Simulation summary

## GdTiO$_3$ (gadolinium titanium oxide) (Cmcm)
r2SCAN+U results
calculated band gap: 1.64 eV

## Zn2(CO3)S (P21/c)
r2SCAN+rVV10 results
calculated band gap: 4.10 eV

## Y2(CN2)3 (R-3c)
DFT-r2SCAN results
calculated band gap: 4.40 eV

## YbBr$_2$ (ytterbium bromide) (P$\bar{3}$m1)
r2SCAN+rVV10 results
calculated band gap: 0.95 eV

## Cs$_8$TeS (Fm$\bar{3}$m)
DFT-HSE06 results
calculated band gap: 0.00 eV

## Rb2HgSn (Cmcm)
DFT-HSE06 results
calculated band gap: 0.51 eV

## Lu-V-Bi compound LuVBi$_2$ (Cmcm)
r2SCAN+rVV10 results
calculated band gap: 0.00 eV

## Zr(HPO$_4$)F$_2$ (P$\bar{1}$)
DFT-HSE06 results
calculated band gap: 6.58 eV

## VI3 (P63/mcm)
r2SCAN+U+rVV10 results
calculated band gap: 0.52 eV
experiment: VI3 (phase not stated): band gap 0.6 eV (bulk)

## Y2SiO5 (P21/c)
r2SCANh results
calculated band gap: 6.31 eV
experiment: Y2SiO5 (C2/c): optical gap 6.69 eV (8 K)

## Li$_2$Pd$_5$Te (lithium palladium telluride) (I4/mmm)
DFT-r2SCAN results
calculated band gap: 0.00 eV

## In2AlAsP2 (P1)
r2SCAN+rVV10 results
calculated band gap: 1.47 eV